Simulation summary

## As1 Ni1 Rh1 in P4/nmm, tetragonal
r2SCAN meta-GGA results
volume: 13 Å³ per atom
lab value: volume 13.05 Å³/atom (diffraction)

## Ba7 Cu24 O32 Zn1 in P1, triclinic
r2SCAN+U results
volume: 15 Å³ per atom

## O32 V1 Y15 in Cm, monoclinic, NM calculation
r2SCAN meta-GGA results
volume: 13 Å³ per atom

## Cu1 Hg1 Te2 in I4̄2d, tetragonal
r2SCAN+rVV10 results
volume: 29 Å³ per atom

## Ir6 La1 Si4 in P6̄m2, hexagonal
r2SCAN meta-GGA results
volume: 15 Å³ per atom

## Se4 V2 Zr1 in C2/m, monoclinic
r2SCAN meta-GGA results
volume: 21 Å³ per atom

## Ba1 Bi2 Pb2 in R3̄m, rhombohedral
r2SCAN meta-GGA results
volume: 39 Å³ per atom

## As1 Cu3 O4 in I4̄2m, tetragonal
r2SCAN meta-GGA results
volume: 12 Å³ per atom

## Co3 La4 O9 in Pnma, orthorhombic
r2SCAN meta-GGA results
volume: 14 Å³ per atom

## Cu2GaO2(BO3) in P21/c
r2SCAN meta-GGA results
volume: 10 Å³ per atom

## Na3 O12 Os4 in Im3̄, cubic
r2SCAN+rVV10 results
volume: 11 Å³ per atom

## Al7 O48 Tc1 Y24 in P1, triclinic
r2SCAN meta-GGA results
volume: 13 Å³ per atom

## PbCu2O2 in C2/c
r2SCAN meta-GGA results
volume: 15 Å³ per atom
lab value: volume 15.08 Å³/atom (diffraction)

## Al1 Cr3 Mg2 S8 in R3̄m, rhombohedral
r2SCAN meta-GGA results
volume: 19 Å³ per atom

## AgIn2SbTe2 in I-4m2
r2SCANh results
volume: 34 Å³ per atom

## Co1 Zr3 in Cmcm, orthorhombic
r2SCAN meta-GGA results
volume: 20 Å³ per atom
lab value: volume 19.83 Å³/atom (diffraction)

## Co1 Fe6 Si1 in R3̄m, rhombohedral
r2SCAN meta-GGA results
volume: 11 Å³ per atom

## Ca1 Sn1 Sr1 in Pnma, orthorhombic
HSE06+D3 results
volume: 33 Å³ per atom
lab value: volume 35.12 Å³/atom (diffraction)

## Ca2 O4 Pt1 in Cmmm, orthorhombic
r2SCAN meta-GGA results
volume: 14 Å³ per atom

## double perovskite Ca₂CrTaO₆
HSE06 hybrid DFT results
volume: 11 Å³ per atom

## Nd5Bi4Te in I4/m
r2SCAN+rVV10 results
volume: 33 Å³ per atom

## Cd2Si2BiP3 in C2
r2SCAN+rVV10 results
volume: 24 Å³ per atom

## tantalum(V) nitride (Ta₃N₅) in Cmcm, orthorhombic
r2SCAN meta-GGA results
volume: 13 Å³ per atom
lab value: volume 12.82 Å³/atom (diffraction)

## Sc3Zr5N8 in R-3m
r2SCAN meta-GGA results
volume: 12 Å³ per atom